We ran DFT (r2SCAN) on the point defect P_{Si} (site 1 of 4) in C4GeSi4Sn [Cm] (substituted fraction x = 1/12) and found that its a is 11.32 Å, its b-axis lattice constant is 3.193 Å, its cell length c is 8.374 Å, its average nearest-neighbor distance at the 3-coordinate dopant site is 1.848 Å and its per-atom volume change ΔV/V0 is -0.467 %. When SSe5Sn3 [P3m1] is calculated with PBE+D3(BJ), the a is 3.806 Å and the cell length c is 17.90 Å. We ran DFT (PBEsol) on Al2NbRu [I-4m2] and found that its a is 3.943 Å and its cell length c is 7.692 Å. When Ge7Si [P3m1] is calculated with DFT (PBEsol), the a is 3.988 Å and the cell length c is 26.17 Å. We ran r2SCAN+D3(BJ) on the point defect P_{S} in 1T-S2V (substituted fraction x = 1/18) and found that its a is 3.175 Å, its cell length c is 5.750 Å, its average nearest-neighbor distance at the 3-coordinate dopant site is 2.359 Å and its per-atom volume change ΔV/V0 is -0.881 %. When NaSbSeTe [Pmn21] is calculated with PBE+D3(BJ), the a is 4.243 Å, the b-axis lattice constant is 12.44 Å and the cell length c is 4.249 Å. We ran DFT (PBEsol) on the point defect Zn_{Al} in AlInO3 [R3c] (substituted fraction x = 1/8) and found that its a is 5.175 Å, its cell length c is 13.47 Å, its average nearest-neighbor distance at the 6-coordinate dopant site is 2.068 Å and its per-atom volume change ΔV/V0 is 1.962 %. We ran DFT (r2SCAN) on γ-Cl8Na2Ti3 and found that its a is 6.891 Å and its cell length c is 20.31 Å. Experimentally, it has a = 6.991, c = 20.311 Å (diffraction). When rock-salt CaSe [Fm-3m] is calculated with DFT (PBEsol), the a is 5.867 Å, the D_calc is 3.915 g/cm3, the mean nearest-neighbour distance is 2.934 Å and the shortest interatomic distance is 2.934 Å. Experimentally, it has a = 5.91 Å (host lattice for dilute Eu2+ doping) and a density of 3.8 g/cm³ (cubic, 298 K). We ran DFT (r2SCAN) on the point defect Y_{Th} (14-fold site) in Al2Th3 [P4/mbm] (substituted fraction x = 1/18) (remark: doubtful: the cells may differ in a second way, such as a distortion that only some of them made, so their differences needn't come from the stated change) and found that its a is 8.035 Å, its cell length c is 4.344 Å, its average nearest-neighbor distance at the 14-coordinate dopant site is 3.670 Å and its per-atom volume change ΔV/V0 is 1.747 %. We ran DFT (PBE) on the point defect Cd_{In} (site 1 of 6) in As3In6PSb2 [P3m1] (substituted fraction x = 1/18) and found that its a is 4.418 Å, its cell length c is 21.92 Å, its average nearest-neighbor distance at the 4-coordinate dopant site is 2.724 Å and its per-atom volume change ΔV/V0 is -0.432 %. We ran rev-vdW-DF2 on the point defect Cr_{Pt} in PtS5SeSn2 [P3m1] (substituted fraction x = 1/4) and found that its a is 3.675 Å, its cell length c is 16.66 Å, its average nearest-neighbor distance at the 6-coordinate dopant site is 2.423 Å and its per-atom volume change ΔV/V0 is -1.050 %. When GeO4Si [Pmn21] is calculated with DFT (PBEsol), the a is 2.781 Å, the b-axis lattice constant is 8.651 Å and the cell length c is 4.302 Å. When BiIn5 [R-3m] is calculated with DFT (PBE), the a is 5.199 Å and the cell length c is 25.43 Å. When N substituting for B (site 1 of 2) in Ta3V3B4 [P2/m] (12.5% N) is calculated with DFT (r2SCAN), the a is 5.942 Å, the b-axis lattice constant is 3.154 Å, the cell length c is 5.962 Å, the average distance from the dopant site to its nearest neighbor is 2.167 Å and the per-atom volume change ΔV/V0 is -0.943 %. When the point defect C_{N} in w-AlN (doped at 1 in 24, biaxially strained by +2.4% in the (0001) plane) is calculated with DFT (PBEsol), the a is 3.189 Å, the cell length c is 4.907 Å, the average nearest-neighbor distance at the 4-coordinate dopant site is 1.976 Å and the per-atom volume change ΔV/V0 is 0.035 %. We ran DFT (PBEsol) on GeSc2Te4 [I-4m2] and found that its a is 5.826 Å, its cell length c is 11.52 Å, its D_calc is 5.715 g/cm3, its mean nearest-neighbour distance is 2.881 Å and its shortest interatomic distance is 2.849 Å. When the point defect Bi_{Pb} in CdPbTe2 [R-3m] (substituted fraction x = 1/7) is calculated with DFT (PBE), the a is 4.492 Å, the cell length c is 21.89 Å, the average nearest-neighbor distance at the 6-coordinate dopant site is 3.192 Å and the per-atom volume change ΔV/V0 is -0.156 %. When the point defect In_{Si} (site 1 of 3) in Ge2SiSn [Pm] (substituted fraction x = 1/6) is calculated with DFT (PBE), the a is 7.270 Å, the b-axis lattice constant is 4.200 Å, the cell length c is 10.33 Å, the average nearest-neighbor distance at the 4-coordinate dopant site is 2.623 Å and the per-atom volume change ΔV/V0 is 2.476 %. When the point defect N_{C} in CSZr2 MAX phase [P63/mmc] (substituted fraction x = 1/8) is calculated with DFT (r2SCAN), the a is 3.425 Å, the cell length c is 12.16 Å, the average nearest-neighbor distance at the 6-coordinate dopant site is 2.322 Å and the per-atom volume change ΔV/V0 is -0.449 %. When PbSe2Sn [P1] is calculated with DFT (PBEsol), the a is 4.254 Å, the b-axis lattice constant is 7.367 Å and the cell length c is 11.27 Å. When the point defect Ge_{As} in a sheet of As (substituted fraction x = 1/32) is calculated with DFT (PBEsol) (remark: doubtful: the cells may differ in a second way, such as a distortion that only some of them made, so their differences needn't come from the stated change), the a is 3.713 Å, the b-axis lattice constant is 4.249 Å, the out-of-plane distance between the outermost atoms is 2.913 Å and the change in the in-plane area per atom is -3.607 %. When hexagonal Cl3La [P63/m] is calculated with DFT (PBE), the a is 7.592 Å and the cell length c is 4.372 Å. Experimentally, it has a = 7.48, c = 4.36 Å (hexagonal). We ran PBE+D3(BJ) on S2W [P63/mmc] and found that its a is 3.154 Å and its cell length c is 12.14 Å. Measurements on S2W (P63/mmc) find a = 3.15, c = 12.27 Å (2H).